Simulation summary

1. AgKC₂N₂ (C2/m, #12): PBEsol mean atomic volume 23.6 A^3/atom [experiment: AgKC2N2 (P-31c): volume 23.02 Å³/atom (diffraction)]
2. Bi₂Ge₂O₇ (C2/m, #12), under an applied pressure of 12 GPa: PBEsol static ε_r 27.2
3. MgTa2S6 (Imm2): r2SCAN+rVV10 theoretical band gap 0.32 eV
4. Al₃InP₄ (P3m1, #156), under +6.75% shear between [0001] and [11̄00]: r²SCAN E_strain 11.29 meV/atom, τ 2.454 GPa
5. Ga₂CuPdCa (I4̄m2, #119): r²SCAN theoretical band gap 0.00 eV
6. ZnCu₂Ni (P4/mmm, #123): PET-OMat-S (machine-learned potential) mean atomic volume 11.9 A^3/atom [experiment: volume 12.01 Å³/atom (diffraction)]
7. CrB-type YSi (Cmcm), -4.5% uniaxial strain along [010]: r²SCAN (remark: without LO-TO splitting) highest phonon wavenumber at q = 0 (without LO–TO splitting) 368 1/cm
8. PbHgSnS3 (P3m1): r²SCAN (remark: doubtful: so small a gap may close between the k-points) theoretical band gap 0.08 eV
9. Pt₂Hf₂Ca (I4/mmm, #139): LDA (VWN) near-Fermi-level density of states (DOS, window half-width ≈ 0.2 eV) 0.554 states/eV per atom
10. Ga₅In₂N₆Sb (R3m, #160): PET-OMAD-S (machine-learned potential) c11 202.3 GPa, c12 89.57 GPa, c13 46.03 GPa, c33 181.0 GPa, c44 -38.07 GPa
11. Ga₂AlInAs₂Sb₂ (Pm, #6): PET-OMAD-S (machine-learned potential) K_0 54 GPa
12. Co₄Ge (I4/m, #87): r²SCAN cell length a 5.607 Å, lattice constant c 3.625 Å, ρ_calc 8.986 g cm⁻³, average nearest-neighbor distance ⟨d_NN⟩ 2.461 Å, avg. distance from Ge to its 12 NNs 2.535 Å